Within vdW-DF-C09, Pb2FeTaO6 [Fm-3m] is found to have a net spin moment of 0.50 Bohr magnetons per atom.

Within PBE+D3, the indium telluride InTe [R3m] is found to have a volume of 36.9 A^3/atom. Experimentally, InTe (Fm-3m) has a volume of 29.22 Å³/atom (diffraction).

Within PBE+D4, Al2 As1 Ga1 Sb2 [P3m1] is found to have a volume of 27.1 A^3/atom.

Within r²SCAN, TaVO5 [Pm] (at 3 GPa) is found to have a hole eff. mass (directional harmonic avg.) of 1.783 m_e.

Within PBE, In2GaAlSe6 [Cm] is found to have an effective mass of electrons of 0.15 m_e.

AgInSn2 [P-6m2] was studied in MACE-MPA-0 (machine-learned potential), where its E_f equals 0.06 eV atom⁻¹.

Within PBE, the lutetium niobium oxide LuNbO4 [P-4m2] is found to have an E_f of -3.03 eV atom⁻¹.

Within HSE06, the manganese zinc sulfide MnZnS2 [Cm] ((010)-plane biaxial strain: -2%) is found to have a net spin moment of 0.00 Bohr magnetons per atom.

ordered Ge2Sn0.5Si0.5N4 [R3m] was studied in HSE06+D3(BJ), where its computed smallest valence-to-conduction band gap at the same k-point equals 2.806 eV.

ordered InAs0.25P0.75 [P-43m] was studied in r²SCAN, where its Poisson's ratio (Voigt–Reuss–Hill average) equals 0.283, its Vickers hardness (empirical model) equals 5.011 GPa, its polycrystalline P-wave velocity equals 4.716 km s⁻¹, its transverse acoustic velocity v_T in polycrystalline form equals 2.594 km s⁻¹ and its Debye temperature (elastic) equals 289.1 K.

Nb2VN3 [P-3m1] (at 6 GPa) was studied in PW91, where its DOS near E_F (about ±0.2 eV) equals 0.591 states/eV per atom.

NbMo intermetallic [Cmmm] was studied in MACE-MPA-0 (machine-learned potential), where its E_f equals -0.08 eV atom⁻¹.

Within PBE+D3(BJ), vacancy-ordered double perovskite Cs2SnBr6 [Fm-3m] is found to have a computed smallest valence-to-conduction band gap at the same k-point of 1.189 eV.

ordered W0.875Mo0.125 [C2/m] ((001)-plane biaxial strain: +2.4%) was studied in PBEsol, where its volume equals 16.1 A^3/atom.

zinc-blende InAs [F-43m] (+2.4% biaxial strain in the (111) plane, other dimensions held) was studied in CHGNet 0.3.0 (machine-learned potential), where its lowest zone-center optical phonon frequency (negative if imaginary) equals 116.0 cm-1.

Within r²SCAN, BiSbO2Te2 [Cmmm] (remark: doubtful: it includes the strain energy of another functional's geometry) is found to have an E_f of -0.49 eV atom⁻¹.

Within PET-MAD-S 1.6 (machine-learned potential), ordered Mg0.5Zn0.5O [R3m] is found to have a volume of 11.8 A^3/atom.

pyrite-type GeO2 was studied in r²SCAN, where its Hill shear modulus equals 171.0 GPa, its Hill-averaged Young's modulus equals 426.4 GPa, its single-crystal elastic constant C11 equals 504.4 GPa, its single-crystal elastic constant C12 equals 169.5 GPa and its single-crystal elastic constant C44 equals 173.4 GPa. Experimentally, GeO2 (amorphous, glass) has a Young's modulus of 43.3 GPa. Experimentally, GeO2 (rutile, P42/mnm) has a shear modulus of 150.9 GPa (293 K, Hill average of single-crystal elastic constants, ultrasonic pulse).

Within HSE06, the magnesium tin niobium oxide MgSnNb2O8 [Amm2] is found to have a computed band gap of 3.32 eV.

Within PBE+D3(BJ), the platinum telluride PtTe [R-3m] (uniaxial [1-100] strain of +2%) is found to have a DOS near E_F (about ±0.2 eV) of 0.481 states/eV per atom, an average Fermi velocity of 8.182 10⁵ m/s, an E_strained − E_unstrained of 2.234 meV/atom and a σ_uniaxial (tensile > 0) of 1.661 GPa.

the cadmium mercury selenide CdHg2Se3 [Imm2] was studied in RPBE (remark: doubtful), where its Hill shear modulus equals 14.53 GPa, its Hill-averaged Young's modulus equals 39.49 GPa, its Poisson's ratio (Voigt–Reuss–Hill average) equals 0.359, its polycrystalline P-wave velocity equals 3.136 km s⁻¹, its transverse acoustic velocity v_T in polycrystalline form equals 1.472 km s⁻¹ and its Debye temperature (elastic) equals 157.1 K.

ordered CoSi0.25Ge0.75 [R3] was studied in PET-OMat-S (machine-learned potential), where its E_f equals -0.29 eV atom⁻¹.

Within r²SCAN, Lu3Al5VO14 [P321] is found to have a net spin moment of 0.04 Bohr magnetons per atom.

NiTe [Cmcm] was studied in PBEsol, where its volume equals 17.7 A^3/atom. In experiments on NiTe (P63/mmc), the volume is 18.15 Å³/atom (diffraction).

Within PBE, VFe2Al [Fm-3m] (+2% biaxial strain in the (110) plane, other dimensions held) is found to have a computed band gap of 0.00 eV.

Within SevenNet-0 (machine-learned potential), NbN [P-62m] is found to have an E_f of -0.88 eV atom⁻¹. As measured, NbN (phase not stated) has a formation enthalpy of -56.2 kcal/mol (298 K).

Within MACE-MPA-0 (machine-learned potential), the lanthanum scandium tantalum oxide LaScTa2O8 [P2] is found to have a Hill shear modulus of 42.47 GPa, a Hill-averaged Young's modulus of 115.5 GPa, a Poisson's ratio (Voigt–Reuss–Hill average) of 0.359, a polycrystalline P-wave velocity of 5.224 km s⁻¹, a transverse acoustic velocity v_T in polycrystalline form of 2.449 km s⁻¹ and a Debye temperature (elastic) of 347.6 K.

Within r²SCAN, B2 CsBr (4 GPa) is found to have a lattice parameter a of 4.091 angstrom, a D_calc of 5.160 g/cc, a mean NN distance of 3.543 angstrom, a shortest Cs–neighbor distance in the first coordination shell of 3.543 angstrom, a maximum first-shell bond length around cesium of 3.543 angstrom and a relative change in volume ΔV/V_0 of -15.38 %. Experiment gives CsBr (CsCl type, Pm-3m) at ambient pressure a density of 4.43 g/cm³. Experiment gives CsBr (Pm-3m) at ambient pressure a = 4.287 Å (single crystal).

Ga3PAs2 [P3m1] (at 6 GPa) was studied in PBE, where its hole eff. mass (directional harmonic avg.) equals 0.174 m_e.

ordered Ge0.75Si0.25 [P-4m2] was studied in PBEsol, where its Hill shear modulus equals 52.80 GPa, its Hill-averaged Young's modulus equals 128.0 GPa, its single-crystal elastic constant C11 equals 151.7 GPa, its single-crystal elastic constant C12 equals 23.14 GPa and its single-crystal elastic constant C13 equals 47.91 GPa.

Within PBE, Ag1 Cs1 P2 S6 [Imm2] (remark: doubtful) is found to have an effective mass of electrons of 1.05 m_e.

Within PBEsol, PtMg2 [Fm-3m] is found to have a K_0 of 75 GPa.